{"compound": "Al2Ga3BAs6", "space_group": "P3m1", "system": "ε_biax = +1.6% in the (0001) plane", "method": "PET-OMAD-S (machine-learned potential)", "lowest optical phonon frequency at Γ (imaginary shown as negative) [cm^-1]": 39.41}
{"compound": "AlMoFe", "space_group": "P-3m1", "method": "GAM", "remark": "not the ground state", "formation enthalpy [eV per atom]": 0.00}
{"compound": "Ba2InTaO6", "space_group": "Fm-3m", "method": "SevenNet-0 (machine-learned potential)", "mean atomic volume [Å3/atom]": 14.8}
{"compound": "Cu3SbTe3S", "space_group": "R3m", "method": "DFT-PBEsol", "mean atomic volume [Å3/atom]": 25.0}
{"compound": "tetragonal double perovskite GaSr2SbO6", "observed": "band gap 3.83 eV (B-site ordered tetragonal double perovskite, powder, 300 K, diffuse reflectance)", "method": "PBE0", "calculated bandgap energy [eV]": 3.96}
{"compound": "CdAg2SiSe4", "space_group": "I-42m", "method": "DFT-HSE06", "calculated lowest direct band-gap energy E_dir [eV]": 1.440}
{"compound": "In5As4Sb", "space_group": "I-4", "system": "shear strain of +1.2% between the [001] and [110] directions", "method": "DFT-r2SCAN", "average nearest-neighbor distance [Å]": 2.663, "shortest Sb nearest-neighbour distance [Å]": 2.804, "maximum distance from Sb to its first-shell neighbors [Å]": 2.814}
{"compound": "VRb2F4", "space_group": "I4/mmm", "method": "LC-ωPBE", "K_0 [GPa]": 42}
{"compound": "Ga2NP", "space_group": "Pmm2", "method": "SCAN0", "calculated lowest direct band-gap energy E_dir [eV]": 1.033}
{"compound": "W4VTa3", "space_group": "Cmmm", "method": "r2SCAN+D3(BJ)-ATM", "formation enthalpy [eV per atom]": -0.05}
{"compound": "CrFeCoSn", "space_group": "F-43m", "method": "PBEsol+DMFT", "maximum PM-phase persistent d-shell moment [Bohr magnetons]": 2.861, "maximum short-time (τ = 0) d-shell moment [Bohr magnetons]": 3.332}
{"compound": "MgZn5S3Se3", "space_group": "P3m1", "method": "DFT-PBEsol", "mean atomic volume [Å3/atom]": 21.3}